First-principles data

TiCo2Ge in Fm-3m by r2SCAN meta-GGA (remark: without LO-TO splitting) -> maximum zone-center phonon frequency (no LO-TO splitting) 267 cm-1
CaCu2Ag2 in I4/mmm by PET-OMat-S (machine-learned potential) -> bulk modulus K 67 GPa
rock-salt ZrN in Fm-3m, +1.5% uniaxial strain along [111] by DFT (PBEsol) -> volume 11.9 Å³/atom [measured: unstrained ZrN (Fm-3m): volume = 11.99 Å³/atom (diffraction)]
ordered Sc0.5In0.25Al0.25N in Pm, +2% uniaxial strain along [010], other dimensions held by r2SCAN meta-GGA (remark: without LO-TO splitting) -> maximum zone-center phonon frequency (no LO-TO splitting) 659 cm-1
W8NbMo in P-1, -1.5% biaxial strain in the (001) plane by DFT (PBEsol) (remark: without LO-TO splitting) -> maximum zone-center phonon frequency (no LO-TO splitting) 275 cm-1
chalcopyrite MgGeSb2 by DFT-LDA -> volume 30.8 Å³/atom
BaLa2ZrO6 in R3 by r2SCAN meta-GGA -> static dielectric constant κ 19.9
Ca2VI6 in P-31m by r2SCAN+D3(BJ)-ATM -> magnetic moment 0.33 μB/atom
SrRuIrSe6 in P312 by SevenNet-l3i5 (machine-learned potential) -> bulk modulus K 60 GPa
Zr2ZnC in P63/mmc by mBEEF -> density of states N(E) averaged over approximately EF ± 0.2 eV 0.728 states/eV per atom
Sr2BiSbO6 in R-3, at 4 GPa by DFT (PBEsol) (remark: without LO-TO splitting) -> maximum zone-center phonon frequency (no LO-TO splitting) 682 cm-1
Ba4PtP in P2/m by DFT (PBEsol) (remark: without LO-TO splitting) -> maximum zone-center phonon frequency (no LO-TO splitting) 210 cm-1
SiGeN2O in P1 by DFT (PBEsol) -> calculated energy gap 3.44 eV
CuAuHgSiSe4 in I-4 by HISS (remark: doubtful: the cell and its end members may not have kept one structure) -> alloy formation enthalpy from the I-42m parent compounds Cu2HgSiSe4 and Au2HgSiSe4 -1.853 meV/atom
CaNi2P2 in I4/mmm by DFT (PBEsol) -> density of states N(E) averaged over approximately EF ± 0.4 eV 0.499 states/eV per atom, Γ-point frequency of the computational cell's topmost phonon branch 380.7 cm-1
Cu2Sb-type MnAlGe in P4/nmm by HSEsol -> calculated energy gap 0.00 eV [measured: band gap = 0 eV (metallic, no gap)]
BaMgHg2Al2 in P-3m1 by SCAN -> density of states N(E) averaged over approximately EF ± 0.2 eV 0.428 states/eV per atom
Ru2Co in C2/c by HSE06 hybrid DFT (remark: doubtful: the cell isn't fully relaxed) -> volume 12.9 Å³/atom
PbHgS2 in Pmc21 by r2SCAN meta-GGA -> E_form -0.37 eV per atom
ordered Ga0.8Al0.2As in I-4 by DFT (PBEsol) -> CBM effective mass 0.04 m_0
tristrontium diarsenide in P-3m1 by HSE06 hybrid DFT (remark: doubtful: it relaxed to a cell whose proportions differ from the given one's by over 8%) -> CBM effective mass 0.17 m_0
BeTe in F-43m, -0.75% uniaxial strain along [001] by PBEsol on HSE06 bands + spin-orbit coupling -> one-third of the trace of the electron mobility tensor at 300 K 416.6 cm2/V·s, μe along the stress axis at 300 K 153.6 cm2/V·s, mean electron mobility transverse to the applied stress at 300 K 548.0 cm2/V·s, one-third of the trace of the hole mobility tensor at 300 K 528.8 cm2/V·s, hole mobility along the stress direction at 300 K 550.4 cm2/V·s, average hole mobility perpendicular to the stress at 300 K 517.9 cm2/V·s [measured: unstrained BeTe (zincblende, F-43m): hole mobility = 20 cm²/(V s) (298 K)]
MgGeAsP in I212121 by DFT-LDA -> volume 22.7 Å³/atom
Cs2TlGaCl6 in Fm-3m by DFT (PBEsol) -> calculated energy gap 2.21 eV
Ti2BP in P63/mmc by DFT (PBEsol) -> density of states N(E) averaged over approximately EF ± 0.2 eV 0.312 states/eV per atom, arithmetic mean of the Voigt and Reuss shear moduli 105.0 GPa, Young's modulus E in the Hill approximation 261.0 GPa, elastic modulus C11 253.4 GPa, elastic modulus C12 102.5 GPa, elastic modulus C13 124.2 GPa
Mg2BN2Br in C2/c by PBEsol+SOC -> volume 15.3 Å³/atom
In2Al2NSb3 in P3m1 by DFT-LDA -> volume 26.2 Å³/atom
Y3ScGe4 in Cm by DFT (PBEsol) -> density of states N(E) averaged over approximately EF ± 0.4 eV 0.519 states/eV per atom, arithmetic mean of the Voigt and Reuss shear moduli 59.86 GPa, Young's modulus E in the Hill approximation 146.8 GPa, Γ-point frequency of the computational cell's topmost phonon branch 227.3 cm-1, alloy formation enthalpy from the Cmcm parent compounds ScGe and YGe 21.10 meV/atom, νH 0.226
AuBiOTe in P4/nmm, on the lattice of AgBiOTe by HISS+SOC -> calculated minimum vertical band gap 0.316 eV
BaAg2InSn in I-4m2 by r2SCAN+SOC -> density of states N(E) averaged over approximately EF ± 0.2 eV 0.504 states/eV per atom
Mg2ZnO3 in Immm, +3.6% shear strain between [010] and [100] by PET-MAD-S 1.6 (machine-learned potential) -> E_strain 5.040 meV/atom, shear stress 4.741 GPa
ordered MgS0.5Se0.5 in R-3m, -2% biaxial strain in the (0001) plane by BEEF-vdW -> E_strain 7.575 meV/atom, half-trace of the in-plane stress tensor (compression negative) -3.198 GPa